According to PBE+U, L21 TmAg₂In has a mean atomic volume of 21.9 Å3/atom. In experiments on it, the volume is 20.24 Å³/atom (diffraction).
According to PBEsol+D3(BJ), HgZn₂SeTe₂ [I4̄m2, No. 119] has a mean atomic volume of 28.0 Å3/atom.
At the PBE+D3(BJ) level, Mo3VS8 [Imm2] shows a mean atomic volume of 17.0 Å3/atom.
At the PET-OMat-S (machine-learned potential) level, Ti₄CN₃ [C2/m, No. 12] (+1.6% [100] uniaxial strain) shows a mean atomic volume of 9.8 Å3/atom.
At the PET-OMAD-S (machine-learned potential) level, the barium aluminum lead oxide BaAl₂PbO₆ [R32, No. 155] (at 6 gigapascals) shows a mean atomic volume of 10.8 Å3/atom.
At the PW91 level, the cesium lanthanum titanium sulfide CsLaTi₂S₆ [P6̄m2, No. 187] shows a mean atomic volume of 22.7 Å3/atom.
At the MACE-MPA-0 (machine-learned potential) level, PbCdSeTe [R3m, No. 160] (at 3 gigapascals) shows a mean atomic volume of 27.6 Å3/atom.
At the PET-OMat-S (machine-learned potential) level, the gallium aluminum phosphide GaAlP₂ [P3m1, No. 156] (at 1 gigapascals) shows a mean atomic volume of 20.6 Å3/atom.
At the DFT (PBE) level, HfSiO4 [F-43m] (-0.75% biaxial strain in the (001) plane) shows a mean atomic volume of 23.3 Å3/atom. Experiment gives unstrained HfSiO4 (I41/amd) a volume of 10.73 Å³/atom (diffraction).
At the DFT (PBEsol) level, In₂B₂P₃As [Pm, No. 6] shows a mean atomic volume of 18.3 Å3/atom.
At the PET-OMat-S+D3(BJ) (machine-learned potential) level, Sc4InN5 [C2/m] (+1.6% uniaxial strain along [001]) shows a mean atomic volume of 11.6 Å3/atom.
According to PET-OMat-S (machine-learned potential), ferric phosphate-II (+2% biaxial strain parallel to (001)) has a mean atomic volume of 11.5 Å3/atom. In experiments on unstrained FePO4 (P3121), the volume is 13.94 Å³/atom (diffraction).
At the MACE-MPA-0 (machine-learned potential) level, CaF₂ (calcium fluoride) [Fm3̄m, No. 225] (+1% [001] uniaxial strain) shows a mean atomic volume of 14.2 Å3/atom. Measurements on unstrained CaF2 (Fm-3m) find a volume of 13.50 Å³/atom (100 K, diffraction).
According to PBE+D3(BJ), Hf₂SeTe₃ [P3m1, No. 156] has a mean atomic volume of 27.9 Å3/atom.
At the PET-OMat-S (machine-learned potential) level, SrFeSO2 [P4/mmm] shows a mean atomic volume of 15.5 Å3/atom.
At the DFT-LDA level, the indium scandium selenide InScSe₂ [I4/mcm, No. 140] shows a mean atomic volume of 25.0 Å3/atom.